{"compound": "Ca5NiPd2N2", "space_group": "No. 123", "method": "r2SCAN meta-GGA", "volume [Å³ per atom]": 19}
{"compound": "BaVSe4", "space_group": "P4/nbm", "method": "r2SCAN meta-GGA", "volume [Å³ per atom]": 33}
{"compound": "ZnNbF6", "space_group": "No. 2", "method": "r2SCAN meta-GGA", "volume [Å³ per atom]": 13}
{"compound": "Dy2PdGeO6", "space_group": "P-1", "method": "r2SCAN meta-GGA", "volume [Å³ per atom]": 13}
{"compound": "SrNiIn2O5", "space_group": "Pbam", "method": "r²SCAN+U", "volume [Å³ per atom]": 13}
{"compound": "Sr2Mn2P2NH", "space_group": "No. 63", "method": "r2SCAN meta-GGA", "volume [Å³ per atom]": 18}
{"compound": "CaCd2P2", "space_group": "No. 164", "method": "r2SCAN meta-GGA", "volume [Å³ per atom]": 22, "experimental value": "volume = 22.28 Å³/atom (diffraction)"}
{"compound": "Zr2FeN", "space_group": "P63/mmc", "method": "r2SCAN meta-GGA", "volume [Å³ per atom]": 15}
{"compound": "Sc3Se5", "space_group": "No. 2", "method": "r²SCAN+rVV10", "volume [Å³ per atom]": 24}
{"compound": "LuGa3O6", "space_group": "No. 33", "method": "r2SCAN meta-GGA", "volume [Å³ per atom]": 11}
{"compound": "BaCu2S2", "space_group": "No. 141", "method": "r²SCANh", "volume [Å³ per atom]": 25, "experimental value": "BaCu2S2 (Pnma): volume = 19.51 Å³/atom (diffraction)"}
{"compound": "perovskite RbMnF3", "space_group": "Pm-3m", "method": "r²SCAN+U", "volume [Å³ per atom]": 15}
{"compound": "Ca2Ag2SiO5", "space_group": "P4/nbm", "method": "r2SCAN meta-GGA", "volume [Å³ per atom]": 14}
{"compound": "LaCoGeO5", "space_group": "No. 55", "system": "spin-unpolarized", "method": "r²SCAN+U+rVV10", "volume [Å³ per atom]": 11}
{"compound": "Sc2Zr2Ta7C9", "space_group": "No. 166", "method": "r2SCAN meta-GGA", "volume [Å³ per atom]": 13}
{"compound": "CsAuSn2", "space_group": "No. 227", "method": "r2SCAN meta-GGA", "volume [Å³ per atom]": 35}
{"compound": "PdNbO4", "space_group": "No. 14", "system": "spin-unpolarized", "method": "r2SCAN meta-GGA", "volume [Å³ per atom]": 12}
{"compound": "Co3B", "space_group": "I-4", "method": "r2SCAN meta-GGA", "volume [Å³ per atom]": 9, "experimental value": "Co3B (Pnma): volume = 9.54 Å³/atom (diffraction)"}
{"compound": "HgZnS2", "space_group": "Pna21", "method": "r²SCAN+rVV10", "volume [Å³ per atom]": 22}
{"compound": "ScCoNi4", "space_group": "No. 216", "method": "r2SCAN meta-GGA", "volume [Å³ per atom]": 12}
{"compound": "Mn2Au3Si", "space_group": "No. 11", "method": "r2SCAN meta-GGA", "volume [Å³ per atom]": 17}
{"compound": "VPd2", "space_group": "No. 71", "method": "r2SCAN meta-GGA", "volume [Å³ per atom]": 14, "experimental value": "volume = 14.18 Å³/atom (diffraction)"}
{"compound": "Zr2GeO6", "space_group": "No. 137", "method": "r2SCAN meta-GGA", "volume [Å³ per atom]": 12}
{"compound": "FrCsPtSb2", "space_group": "No. 63", "method": "r²SCAN+rVV10", "volume [Å³ per atom]": 39}